Computed values

- Ga₂SeTe [C2/m, monoclinic], sheet, 2 layers: rVV10 calculated minimum direct band gap 0.908 eV; vs experiment: GaTe0.5Se0.5 (alloy, monoclinic, C2/m): band gap = 1.8 eV (nanostructure, photoluminescence)
- FrZnI3 [Cmc21], (010) surface, 22.1 Å film: DFT-PBEsol calculated minimum direct band gap 2.930 eV
- strontium tungsten oxide, (010) film, about 12 Å thick (on the ordered crystal's own axes), with Se for the outermost O: HISS calculated minimum direct band gap 2.414 eV
- MgN₄WZn₂ [I4̄2m, tetragonal]: DFT-HSE06 calculated minimum direct band gap 3.643 eV
- Bi3GaO6 [P21/c], (001) surface, 16.2 Å film: HISS+SOC calculated minimum direct band gap 3.235 eV
- RbIn4I5, (100) film, about 11 Å thick ({310} on the underlying cubic axes), with Au for the outermost In: HSEsol calculated minimum direct band gap 2.136 eV
- NbO₄Rh [P2/c, monoclinic]: DFT-r2SCAN calculated minimum direct band gap 0.906 eV
- LaPPd [P6₃/mmc, hexagonal], (112̄0) surface, 8.5 Å film: HISS calculated minimum direct band gap 0.781 eV